First-principles data

Ba₂PbO₄ [Cmce, orthorhombic]
functional: hybrid DFT (HSE06)
volume: 17.6 Å³/atom
expt.: Ba2PbO4 (I4/mmm): volume 17.44 Å³/atom (diffraction)

Hf₄TaN₄H [I4/m, tetragonal]
functional: DFT (PBEsol)
volume: 11.1 Å³/atom

LiCr₄Tc(CO)₂₀(C₂HNF₂)₃(CN)F₂ [P1, triclinic]
functional: r²SCAN+rVV10
volume: 13.2 Å³/atom

CrPt₄Ga₂ [P1̄, triclinic]
functional: DFT (r2SCAN)
volume: 15.2 Å³/atom

HgInGaSnP₄ [I4̄, tetragonal]
functional: r²SCAN+rVV10
volume: 23.8 Å³/atom

Cu2NiGe [Pmmn]
functional: DFT (r2SCAN)
volume: 11.8 Å³/atom

Ba2MgCrO6 [Fm-3m]
functional: r²SCAN+U
volume: 12.5 Å³/atom

Fe₃CuAl₄ [P4/mmm, tetragonal]
functional: DFT (r2SCAN)
volume: 12.8 Å³/atom

ScClF₂ [C2/m, monoclinic]
functional: HSE06+D3
volume: 17.2 Å³/atom

FeRh [P4/nmm]
functional: DFT (r2SCAN)
volume: 13.3 Å³/atom
expt.: FeRh (Pm-3m): volume 13.41 Å³/atom (diffraction)

Sr₂MgSe₂F₂ [I4/mmm, tetragonal]
functional: DFT (r2SCAN)
volume: 20.7 Å³/atom

Hf₃Se₂ [I4/mmm, tetragonal]
functional: optB86b-vdW
volume: 20.9 Å³/atom

LiNb₂S₄ [R3̄m, rhombohedral]
functional: r²SCAN+rVV10
volume: 17.4 Å³/atom

RaLaTi₂O₆ [Pm3̄m, cubic]
functional: r²SCAN+rVV10
volume: 12.6 Å³/atom

CaCdW₂O₈ [I4̄, tetragonal]
functional: DFT (r2SCAN)
volume: 12.7 Å³/atom

Y₂NiSi₃ [Fddd, orthorhombic]
functional: DFT (PBEsol)
volume: 18.0 Å³/atom